Computed values

## orthorhombic Hf4CN3 in Pmmm, #47, at 3 GPa
DFT (PBE) results
calculated bandgap: 0.00 eV

## orthorhombic In3AlP4 in Amm2, #38, +2% uniaxial strain along [010]
HSE06@PBE results
calculated bandgap: 1.53 eV
experimental value: In3AlP4 (alloy, P63mc): band gap 2.05 eV (nanostructure, 300 K, cathodoluminescence)

## Mg3Cd2O5 in Immm
DFT (PBEsol) results
effective mass of electrons: 0.25 m0

## hexagonal HfCrN2 in P-6m2, #187
DFT-LDA results
net magnetization: 0.43 Bohr magnetons per atom

## 10H-SiC in P3m1, #156, +3.6% uniaxial strain along [1-100], other dimensions held
DFT (r2SCAN) results
effective mass of electrons: 0.47 m0
experimental value: unstrained SiC (phase not stated): electron mass 0.6 m_e

## cubic NbN in Fm-3m, #225, on the lattice of HfN
PW91 results
DOS within ~0.2 eV of E_F: 0.568 states/eV per atom
VRH shear modulus G: 95.81 GPa
Young's modulus (Voigt–Reuss–Hill average): 250.4 GPa
elastic stiffness c11: 428.7 GPa
elastic stiffness c12: 109.6 GPa
elastic stiffness c44: 67.22 GPa
experimental value: unstrained NbN (Fm-3m): shear modulus 165 GPa (Voigt average of elastic constants measured by neutron scattering), Young's modulus 400 GPa (sound velocity), C11 608 GPa (295 K, neutron scattering), C12 134 GPa (295 K, neutron scattering), C44 117 GPa (295 K, neutron scattering)

## CuTiO2 in R-3m
DFT (PBEsol) results
formation energy per atom: -2.04 eV/atom

## cubic Be5Pd in F-43m, #216
DFT (PBE) results
theoretical density: 4.695 g/cm³
average nearest-neighbour interatomic distance: 2.235 Å
length of lattice vector a: 5.984 Å
average distance from the Pd site to its 16 nearest neighbors: 2.509 Å
experimental value: a = 5.982 Å (C15b, disordered); Be5Pd (phase not stated): density 4.67 g/cm³ (X-ray density)

## CSi7 in R3m
DFT (PBE) results
formation energy per atom: 0.22 eV/atom

## cubic VC in Fm-3m, #225, on the lattice of TiC
AM05 results
calculated bandgap: 0.00 eV
experimental value: unstrained VC (NaCl type, Fm-3m): band gap 0 eV (a metal, no gap)

## rhombohedral Mg2HfSiO6 in R3, #146
DFT (PBE) results
VRH shear modulus G: 88.27 GPa
Young's modulus (Voigt–Reuss–Hill average): 221.9 GPa
elastic stiffness c11: 330.8 GPa
elastic stiffness c12: 134.3 GPa
elastic stiffness c13: 65.33 GPa

## InVP2I2 in P-6m2
MS2 results
DOS within ~0.2 eV of E_F: 0.392 states/eV per atom

## tetragonal Ca2ZnN2 in I4/mmm, #139
GW (G0W0@PBEsol) results
calculated bandgap: 1.59 eV
experimental value: band gap 1.6 eV (crystalline Ca2ZnN2, powder)

## rhombohedral In4Se3S in R3m, #160, at 1 GPa
CHGNet 0.3.0+D3(BJ) (machine-learned potential) results
volume per atom: 27.3 Å³ per atom

## monoclinic In3Na5O4 in Cm, #8
DFT (PBEsol) results
formation energy per atom: -0.91 eV/atom

## rutile TiO2 in P42/mnm, -3% biaxial strain in the (001) plane
DFT (PBEsol) results
remark: doubtful
total (electronic + ionic) dielectric constant: 206.2
experimental value: unstrained TiO2 (rutile, P42/mnm): static permittivity 100 (ceramic)

## cubic WSe3 in Pm-3m, #221
DFT (PBEsol) results
volume per atom: 29.2 Å³ per atom

## rhombohedral Zr2Rh4AlBi in R-3m, #166
TPSS results
DOS within ~0.2 eV of E_F: 0.398 states/eV per atom

## Ba2TiSnO6 in Pmm2, -0.5% biaxial strain in the (010) plane
DFT (PBEsol) results
calculated minimum direct band gap: 2.615 eV

## cubic TiSi3Ge4 in P-43m, #215
DFT (PBEsol) results
calculated minimum direct band gap: 0.523 eV

## InGa3As2Sb2 in P3m1, +2.4% biaxial strain in the (0001) plane, other dimensions held
AM05 results
ΔE vs. the undeformed cell: 12.19 meV per atom
mean biaxial stress (tension positive): 2.712 GPa

## monoclinic SrMn2O4 in C2/c, #15
DFT (PBE) results
remark: doubtful
effective mass of electrons: 1.37 m0

## Y2Si2O7 in P21/m, +2% uniaxial strain along [100], other dimensions held
HSE06@PBE results
calculated bandgap: 7.00 eV

## trigonal In2PI in P3m1, #156, +1.6% biaxial strain in the (0001) plane
PBE+D3(BJ) results
volume per atom: 29.3 Å³ per atom